| Formula | Symmetry | Theory | Bulk modulus B [GPa] | experiment |
|---|---|---|---|---|
| orthorhombic NiPdAg₄ | Pmmm, no. 47 | DFT-PBEsol | 146 | - |
| tetragonal LaTi₂Al₄ | I4/mmm, no. 139 | MACE-MPA-0 (machine-learned potential) | 81 | - |
| hexagonal Pd₅In | P-62m, no. 189 | DFT-PBEsol | 183 | - |
| tetragonal Cd₂AsBr | I-42d, no. 122 | HISS | 34 | - |
| Zr2AgAs4 | P-4m2 | PET-OMat-S (machine-learned potential) | 91 | - |
| cubic RuLiZn₂ | Fm-3m, no. 225 | hybrid DFT (HSE06) | 115 | - |
| tetragonal CaNiAgSi₂ | I-4m2, no. 119 | PET-OMat-S (machine-learned potential) | 94 | - |
| Mg2Bi2S4BrCl | Cm | hybrid DFT (HSE06) | 35 | - |
| rhombohedral InGa₃Ge₄O₁₄ | R-3m, no. 166 | MACE-MPA-0 (machine-learned potential) | 177 | - |
| BeZnSi2Sb3P | P1 | PET-OMat-S (machine-learned potential) | 61 | - |
| tetragonal Mg₂Zr₂Hg | I4/mmm, no. 139 | PET-OMat-S (machine-learned potential) | 68 | - |
| rhombohedral Hg₃S₂Se | R3m, no. 160 | SevenNet-0 (machine-learned potential) | 46 | - |
| tetragonal SnGe₂SiTe₈ | P-4, no. 81 | MACE-MPA-0 (machine-learned potential) | 14 | - |
| cubic LiFe₂Si | Fm-3m, no. 225 | DFT-PBEsol | 174 | - |
| hexagonal BaIn₂P₂ | P6₃/mmc, no. 194 | DFT-PBEsol | 53 | - |
| PbFCl-type LaSF | - | DFT (r2SCAN) | 99 | - |
| tetragonal Cr₆AlSi | P4/mmm, no. 123 | PET-OMat-S (machine-learned potential) | 151 | - |
| monoclinic La₂Pt₂SbAs | C2/m, no. 12 | DFT-PBEsol | 103 | - |
| triclinic Lu₄Se₅S | P-1, no. 2 | DFT (r2SCAN) | 53 | - |
| ZrGeO4 | I-4m2 | DFT-PBEsol | 180 | ZrGeO4 (I41/a): bulk modulus 238 GPa (high-pressure angle-dispersive powder X-ray diffraction) |
| tetragonal RbKCa₂P₂ | P4mm, no. 99 | DFT-PBEsol | 26 | - |
| LiZrNO | P-6m2 | DFT-PBEsol | 168 | - |
| orthorhombic Sc₄AsTe₃ | Cmmm, no. 65 | DFT-PBEsol | 73 | - |
| SrCa3N4H2 | P1 | PET-OMat-S (machine-learned potential) | 50 | - |
| rhombohedral Na₂LiAu₃C₆ | R32, no. 155 | SevenNet-l3i5+D3(BJ) (machine-learned potential) | 41 | - |
| SrBe2P2 | I4/mmm | PET-OMat-S (machine-learned potential) | 65 | - |
| tetragonal LaYCdZn | P4mm, no. 99 | hybrid DFT (HSE06) | 51 | - |
| tetragonal BaAg₃Ge | I4mm, no. 107 | HISS | 53 | - |
| W4Ru | I4/m | DFT-PBEsol | 319 | - |
| tetragonal KGaO₂ | I-42d, no. 122 | SevenNet-0 (machine-learned potential) | 61 | - |
| hexagonal Zr₃V₃SiAs₂ | P-62m, no. 189 | DFT-PBEsol | 165 | - |
| V6CN5 | Amm2 | DFT-PBEsol | 305 | - |